Computed values

DFT-HSE06 predicts that UAuSb2 in P4/nmm, No. 129 (remark: not the ground state) has a volume of 24.8 Å³/atom.
PET-OMAD-S (machine-learned potential) predicts that CoPdSe3 in R3c, No. 161 has a volume of 17.8 Å³/atom.
PET-OMat-S (machine-learned potential) gives HfNb2WC3 in R3m a volume of 12.7 Å³/atom.
PET-MAD-S 1.6 (machine-learned potential) gives BeAg2SnS4 in I-42m, No. 121 a volume of 21.2 Å³/atom.
HSE03 predicts that Co2B3 in P63/mmc has a volume of 7.8 Å³/atom.
DFT-PBEsol predicts that Ag5Al6 in Immm, No. 71 has a volume of 16.8 Å³/atom.
In experiments on Ag2GeS3 (Cmc21), the volume is 22.06 Å³/atom (diffraction). DFT-r2SCAN gives Ag2GeS3 in Cmc21, No. 36 a volume of 22.3 Å³/atom.
r2SCAN-L predicts that InPd6Te in P4/mmm, No. 123 has a volume of 16.7 Å³/atom.
Measurements on unstrained C10H6Cl2N2O4 (P-1) find a volume of 12.24 Å³/atom (250 K, diffraction). HSE06+D3(BJ) gives C10H6Cl2N2O4 in P-1, No. 2 (+2% biaxial strain in the (001) plane) (remark: doubtful: the cell isn't fully relaxed) a volume of 12.2 Å³/atom.
DFT-r2SCAN gives Ti2IrPtNi2Zn2 in P-4m2 a volume of 13.5 Å³/atom.
HSE12s predicts that TiW5 in C2/m, No. 12 has a volume of 15.7 Å³/atom.
PET-OMat-S+D3(BJ) (machine-learned potential) predicts that SbSe2 in C2/m (+2% biaxial strain in the (001) plane) has a volume of 28.1 Å³/atom.
Measurements on GdAg2In (Fm-3m) find a volume of 21.12 Å³/atom (diffraction). DFT-PBEsol gives GdAg2In in Fm-3m a volume of 20.7 Å³/atom.
SevenNet-0 (machine-learned potential) gives IrAu5 in Cmmm, No. 65 a volume of 17.4 Å³/atom.
DFT-r2SCAN gives LiGaMn2O6 in R3, No. 146 (spins ferromagnetic) a volume of 9.1 Å³/atom.
DFT-HSE06 gives Mg8SeTe7 in Fmm2 (-1.5% biaxial strain in the (100) plane) a volume of 32.1 Å³/atom.
SevenNet-0 (machine-learned potential) predicts that SrPd5Ga2 in Immm has a volume of 18.4 Å³/atom.
DFT-HSE06 predicts that HfTi2B4 in Immm, No. 71 has a volume of 10.2 Å³/atom.
DFT-r2SCAN gives PdNiCuSn in Pmmm a volume of 14.2 Å³/atom.
SevenNet-0 (machine-learned potential) predicts that PtRh4 in I4/m, No. 87 has a volume of 14.6 Å³/atom.
Experiment gives SiO2 (P3221) a volume of 12.57 Å³/atom (diffraction). SOGGA predicts that SiO2 in C2/m has a volume of 8.2 Å³/atom.
DFT-r2SCAN gives CrB-type scandium monosilicide (at 8 GPa) a volume of 17.0 Å³/atom.
DFT-r2SCAN predicts that Y2Ir6B in Fm-3m, No. 225 (+2% biaxial strain in the (001) plane) has a volume of 15.7 Å³/atom.
SG4 gives ZnY2Pd3 in P4/mmm, No. 123 (+1% biaxial strain in the (001) plane) a volume of 18.7 Å³/atom.
DFT-HSE06 predicts that CsLaS2 in P63/mmc, No. 194 has a volume of 32.7 Å³/atom.
PET-OMat-S (machine-learned potential) predicts that Rh10SnGe5 in Pm, No. 6 has a volume of 14.8 Å³/atom.
DFT-PBEsol predicts that Sr2La2CuAgO8 in Amm2 has a volume of 13.6 Å³/atom.
In the lab, C14H14Cl2N2OZn (P-1) shows a volume of 11.29 Å³/atom (293 K, diffraction). HSE06+D3(BJ) gives C14H14Cl2N2OZn in P-1, No. 2 (remark: doubtful: the cell isn't fully relaxed) a volume of 10.7 Å³/atom.
r2SCAN+rVV10 gives B2 PdAl (-1% uniaxial strain along [111]) a volume of 14.0 Å³/atom.
Experimentally, C3H9ClSi (P21/m) at ambient pressure has a volume of 11.72 Å³/atom (157 K, diffraction). rVV10 predicts that C3H9ClSi in P21/m (at 2 GPa) has a volume of 9.3 Å³/atom.
PET-OMat-S (machine-learned potential) predicts that Ag3GaTe4 in I-42m, No. 121 has a volume of 31.6 Å³/atom.
DFT-r2SCAN predicts that TiV4Nb in F-43m, No. 216 has a volume of 14.9 Å³/atom.